Calculated properties

| compound | space group | system | functional | remark | result | experiment |
|---|---|---|---|---|---|---|
| SnPdU | P6/mmm | - | optB86b-vdW | doubtful: the average over energy may be far from the value at the Fermi level itself, and can even change the other way | D(E) averaged from about 0.2 eV below to about 0.2 eV above E_F 1.801 states/eV per atom | - |
| Mn₂NpGe₂ | I4/mmm | - | PBEsol+SOC | not the ground state | D(E) averaged from about 0.2 eV below to about 0.2 eV above E_F 1.657 states/eV per atom; maximum atom-resolved spin moment 2.937 μB; max. abs. orbital moment on a single atom 3.179 μB | - |
| CoMnSi | I4mm | on the lattice of MnCoGe | DFT (PBEsol) | - | D(E) averaged from about 0.2 eV below to about 0.2 eV above E_F 0.757 states/eV per atom; mean Fermi speed 2.708 10⁵ m/s; spin polarization near E_F -6.46 %; VRH shear modulus G 66.12 GPa; modulus of elasticity (Hill average) 168.9 GPa; elastic stiffness coefficient c11 184.9 GPa | - |
| GaTa₂C MAX phase | - | +2% biaxial strain in the (0001) plane, other dimensions held | BLYP | - | D(E) averaged from about 0.2 eV below to about 0.2 eV above E_F 0.476 states/eV per atom; strain-induced change in total energy 14.48 meV atom⁻¹; average in-plane normal stress (+ tensile, − compressive) 7.215 GPa | - |
| PdIr₅ | Pm | at 4 GPa | SG4 | - | D(E) averaged from about 0.2 eV below to about 0.2 eV above E_F 1.292 states/eV per atom | - |
| RuCr₂ | P3̄m1 | - | r2SCAN+SOC | doubtful | D(E) averaged from about 0.2 eV below to about 0.2 eV above E_F 1.037 states/eV per atom; maximum atom-resolved spin moment 2.823 μB; max. abs. orbital moment on a single atom 0.062 μB | - |
| SnSr₂Te₅ | Cm | - | TM | - | D(E) averaged from about 0.2 eV below to about 0.2 eV above E_F 0.105 states/eV per atom | - |
| RuNiIr₆ | Cmmm | +2.4% biaxial strain in the (001) plane | DFT (PBEsol) | doubtful: the average over energy may be far from the value at the Fermi level itself, and can even change the other way | D(E) averaged from about 0.2 eV below to about 0.2 eV above E_F 1.141 states/eV per atom | - |
| Ti3RuPt2Si3 | P3m1 | - | DFT (r2SCAN) | doubtful: the average over energy may be far from the value at the Fermi level itself, and can even change the other way | D(E) averaged from about 0.2 eV below to about 0.2 eV above E_F 0.459 states/eV per atom | - |
| Ni₂Co₃Mo₅ | Cm | at 10 GPa | DFT (r2SCAN) | - | D(E) averaged from about 0.2 eV below to about 0.2 eV above E_F 1.048 states/eV per atom | - |
| WPdS₂Se₂ | P3̄m1 | - | rev-vdW-DF2 | - | D(E) averaged from about 0.2 eV below to about 0.2 eV above E_F 0.293 states/eV per atom | - |
| FeTe₃ | P2₁/m | - | hybrid DFT (HSE06) | - | D(E) averaged from about 0.2 eV below to about 0.2 eV above E_F 0.305 states/eV per atom | - |
| Ag₃Nb | P4/nmm | - | MS-B86bl | - | D(E) averaged from about 0.2 eV below to about 0.2 eV above E_F 0.497 states/eV per atom | - |
| Co2SiGe | Cm | +1.6% uniaxial strain along [001] | DFT (r2SCAN) | - | D(E) averaged from about 0.2 eV below to about 0.2 eV above E_F 0.504 states/eV per atom; strain-induced change in total energy 2.743 meV atom⁻¹; uniaxial stress (tension positive) 4.505 GPa | - |
| Cu2HgSnS2Te2 | Fmm2 | - | SCAN+rVV10 | - | D(E) averaged from about 0.2 eV below to about 0.2 eV above E_F 0.088 states/eV per atom | - |
| Co₃ZrGe₂Si₂ | Pm | - | DFT-LDA | - | D(E) averaged from about 0.2 eV below to about 0.2 eV above E_F 0.692 states/eV per atom | - |
| AgPd2Zn | Fm-3m | - | HSEsol | - | D(E) averaged from about 0.2 eV below to about 0.2 eV above E_F 0.130 states/eV per atom | - |
| W₃Co | Fm3̄m | - | DFT (PBEsol) | - | D(E) averaged from about 0.2 eV below to about 0.2 eV above E_F 1.113 states/eV per atom; mean Fermi speed 2.514 10⁵ m/s; spin polarization near E_F -13.98 %; maximum atom-resolved spin moment 1.077 μB | - |
| Os₃MnHf₂ | R3̄m | - | DFT (PBEsol) | - | D(E) averaged from about 0.2 eV below to about 0.2 eV above E_F 0.895 states/eV per atom; spin polarization near E_F -6.81 %; maximum atom-resolved spin moment 2.130 μB | - |
| CuNiPdY₃Si₃ | P6̄ | - | DFT-LDA | - | D(E) averaged from about 0.2 eV below to about 0.2 eV above E_F 0.327 states/eV per atom | - |
| SnAl₇Ba₂ | P4̄m2 | - | DFT (r2SCAN) | - | D(E) averaged from about 0.2 eV below to about 0.2 eV above E_F 0.242 states/eV per atom | - |
| Ni₂ZrSi₂ | I4/mmm | -1% biaxial strain in the (100) plane | DFT (PBEsol) | - | D(E) averaged from about 0.2 eV below to about 0.2 eV above E_F 0.568 states/eV per atom; strain-induced change in total energy 2.678 meV atom⁻¹; average in-plane normal stress (+ tensile, − compressive) -3.302 GPa | - |
| GaIr₃ | Fm3̄m | - | BEEF-vdW | - | D(E) averaged from about 0.2 eV below to about 0.2 eV above E_F 1.441 states/eV per atom; mean Fermi speed 2.016 10⁵ m/s; spin polarization near E_F -27.37 %; maximum atom-resolved spin moment 0.475 μB | - |
| Sn₄Ag₃ | R3̄m | on the lattice of Ag3Al4 | DFT (PBEsol) | doubtful: the k-mesh, or the interpolation on it, may be too coarse | D(E) averaged from about 0.2 eV below to about 0.2 eV above E_F 0.315 states/eV per atom | - |
| Al₄Ta₃ | Immm | - | DFT (r2SCAN) | - | D(E) averaged from about 0.2 eV below to about 0.2 eV above E_F 0.468 states/eV per atom | - |
| Mo₃Hf₂ | R3̄m | - | HSE03 | - | D(E) averaged from about 0.2 eV below to about 0.2 eV above E_F 0.790 states/eV per atom | - |
| GaLu₄Cd₃ | P4/mmm | - | WC | - | D(E) averaged from about 0.2 eV below to about 0.2 eV above E_F 0.693 states/eV per atom | - |
| Pt3Au | Cmmm | - | DFT (r2SCAN) | - | D(E) averaged from about 0.2 eV below to about 0.2 eV above E_F 1.122 states/eV per atom; mean Fermi speed 4.053 10⁵ m/s | - |
| Mn₂TmGe₂ | I4/mmm | - | LDA+U | - | D(E) averaged from about 0.2 eV below to about 0.2 eV above E_F 1.155 states/eV per atom; spin polarization near E_F -49.88 %; maximum atom-resolved spin moment 1.865 μB | ordered moment = 6.63 μB (polycrystal, for Tm, 2 K, neutron powder diffraction) |
| Nb5Cr | Cmmm | -1% biaxial strain in the (001) plane | DFT (r2SCAN) | - | D(E) averaged from about 0.2 eV below to about 0.2 eV above E_F 1.178 states/eV per atom; strain-induced change in total energy 3.043 meV atom⁻¹; average in-plane normal stress (+ tensile, − compressive) -2.713 GPa | - |
| PdPt₂IrSi₄ | Pm | - | r2SCAN+rVV10 | - | D(E) averaged from about 0.2 eV below to about 0.2 eV above E_F 0.219 states/eV per atom | - |
| W₂GePt₃ | Cm | - | DFT (r2SCAN) | - | D(E) averaged from about 0.2 eV below to about 0.2 eV above E_F 0.543 states/eV per atom | - |